Calculated properties

NaCdF3 (space group R3c) by r²SCAN → electronic contribution to the dielectric constant 2.19, lowest zone-center optical phonon frequency 120 cm^-1, frequency of the highest optical mode at the Γ point (LO–TO splitting included) 451 cm^-1
AgAuF4 (space group P4/mbm) by DD-r²SCANH with spin-orbit coupling → smallest vertical gap relative to the band gap E_g, both from DD-r2SCANH 0.14 eV
Li2Sc2Zr2Pt5 (space group I4/mmm) by r²SCAN, for the best-conducting or the mean polarisation (remark: above a zero of ε1 at 2.24 eV that is too damped to count) → energy ħω_pl of the lowest plasma resonance (highest-conductivity or mean polarisation) 12.22 eV
Hf2CrInSe6 (space group No. 148) by r²SCAN → maximum eigenvalue of the hole effective-mass tensor 1.65 m₀, vertical energy spacing from the valence band edge to the next band below 0.11 eV, minimum energy separation to the next conduction band for states near the CBM 0.40 eV, minimum splitting between the top two valence bands near the VBM 0.01 eV
YPd2In (space group Fm-3m) by r²SCAN → electrical resistivity due to phonon scattering at 300 K in the direction of highest conductivity, calculated with r²SCAN 22.10 μΩ cm
Ir2BaP2 (space group No. 139) by r²SCAN → electrical resistivity due to phonon scattering at 300 K in the direction of highest conductivity, calculated with r²SCAN 35.97 μΩ cm
Ni5Be3Si4 (space group R3m) by r²SCAN → E_form -0.46 eV per atom
Th2ReTc2Al (space group Cmcm) by isotropic Eliashberg theory in r²SCAN → superconducting critical temperature T_c from the isotropic Eliashberg equations 4.1 K
CuBaF4 (space group No. 36) by r²SCAN+rVV10 → net spin moment 0.00 μB/atom
TaAl6TlS12 (space group No. 148) by a learned potential, which relaxed it where DFT didn't → MLIP-relaxed volume 21.32 A^3/atom, MLIP formation energy of the MLIP-relaxed structure -1.058 eV per atom, energy above hull (E_hull) from relaxation with only a machine learning interatomic potential 164 meV per atom
CrIn3O6 (space group No. 146) by r²SCAN+U → net spin moment 0.30 μB/atom
Zn3Ba2Se (space group No. 166), wavelength: 633, thickness: 10 by PBE, from the optical spectrum → Drude plasma energy ħω_p 4.06 eV
SrAg5 (space group P6/mmm) by r²SCAN → cell volume per atom 21.7 A^3/atom [expt.: volume = 21.29 Å³/atom (diffraction)]
ordered Mg0.25Zn0.75S (space group No. 215) by r²SCAN with independent particles and HSE06's gap, where absorption reaches 1 per μm → photon energy at which the absorption coefficient reaches 1 μm⁻¹ 3.60 eV
NaKO (space group No. 189) by r²SCAN → cell volume per atom 15.9 A^3/atom
Ba2TiSnO6 (space group Fm-3m) by r²SCAN → m_e* 3.56 m₀
TiOF2 (space group No. 99) by r²SCAN+rVV10 → E_form -3.50 eV per atom
NbCoB (space group Pnma) by r²SCAN → cell volume per atom 10.8 A^3/atom
RbMg2BiTe (space group I4mm) by HSE06 with spin-orbit coupling → calculated band gap 1.50 eV
Ag3TeI (space group No. 59) by r²SCAN+rVV10 → maximum eigenvalue of the hole effective-mass tensor 3.63 m₀, vertical energy spacing from the valence band edge to the next band below 0.80 eV, minimum energy separation to the next conduction band for states near the CBM 0.46 eV, minimum splitting between the top two valence bands near the VBM 0.46 eV, average effective mass of the heavier carrier 0.54 m₀
Ga3ZnPt12 (space group No. 229) by PBEsol → E_form -0.42 eV per atom
Ti2PbSrO6 (space group No. 107) by r²SCAN → calculated density 6.56 g/cm^3, ΔE vs. competing phases 8 meV per atom, E_coh 6.09 eV per atom
CaICl (space group No. 198) by r²SCAN → calculated band gap 4.99 eV
Mg8Ba3Ge6 (space group No. 139) by r²SCAN → cell volume per atom 25.0 A^3/atom